Calculations on a substitutional Cd impurity at the Cu site (CdCu) in CoCuF$_6$ (cobalt copper fluoride) (C2/m, monoclinic) (1 out of 4) with HSE06 hybrid DFT yield a largest spin moment on one atom of 3.264 μB.
With r2SCAN meta-GGA, we obtain for Bi substituting for Te in Cs2TeI4 (I4/mmm) (1 in 4) a lattice constant a of 8.685 Å, a lattice constant c of 10.09 Å, a mean distance from the doped site to its 4 nearest neighbours of 3.089 Å and a change in volume per atom of 0.626 %.
With HSE06 hybrid DFT, we obtain for a (101) slab of Ta$_2$WSi$_2$ (tantalum tungsten silicide) (P4/mbm, tetragonal) (thickness t = 12.4 Å) a computed band gap of 0.00 eV.
Calculations on HP-LaPdSn with DFT (PBEsol) yield a volume of 23.2 Å³ per atom.
With HSE06 hybrid DFT, we obtain for a neutral Ta vacancy (VTa) (next to 2 Ti) in TiTa$_5$Pt$_2$ intermetallic (P-4m2, tetragonal) (supercell size: 32 atoms) a density of states within about 0.4 eV of the Fermi level of 0.514 states/eV per atom.
With DFT (PBEsol), we obtain for a substitutional Mn impurity at the Ir site (MnIr) (next to 12 Ir) in RuIr$_7$ intermetallic (Fm-3m, cubic) (1 out of 28) a density of states within about 0.4 eV of the Fermi level of 0.958 states/eV per atom, a spin polarisation near the Fermi level of 0.30 % and a largest spin moment on one atom of 2.227 μB.
With PET-OMat-S+D3(BJ) (machine-learned potential), we obtain for InGa$_4$PAs$_4$ (R3m, rhombohedral) (remark: without LO-TO splitting) a top optical phonon of 353 cm⁻¹.
Calculations on neutral antisite Cl on the At sublattice (ClAt) in Cs$_2$PbCl$_2$At$_2$ (I4/mmm, tetragonal) (35-atom host supercell, chemical potentials taken from the elemental phases) with r2SCAN meta-GGA yield a defect formation energy of -0.63 eV.
Calculations on a (110) slab of Mg$_4$CuO$_5$ (magnesium copper oxide) (I4/mmm, tetragonal) (thickness t = 4.2 Å) with DFT (PBEsol) yield a net moment of 0.02 μB per atom.
With r2SCAN meta-GGA, we obtain for the (010) surface of TaNb3As2P2 (Cm) (8.4 Å film) a work function of 4.61 eV.
With PBE0, we obtain for Na4MgGe2Se6 (C2) a computed widest gap near the Fermi level of 3.562 eV and a computed gap between filled and empty levels of 3.562 eV. Experiment gives it a band gap of 2.53 eV (UV-vis-NIR diffuse reflectance).
With DFT (PBEsol), we obtain for Re substituting for Sn in δ-AuSn (1 in 16) a density of states within about 0.4 eV of the Fermi level of 0.423 states/eV per atom, a spin polarisation near the Fermi level of -3.28 % and a largest spin moment on one atom of 1.510 μB.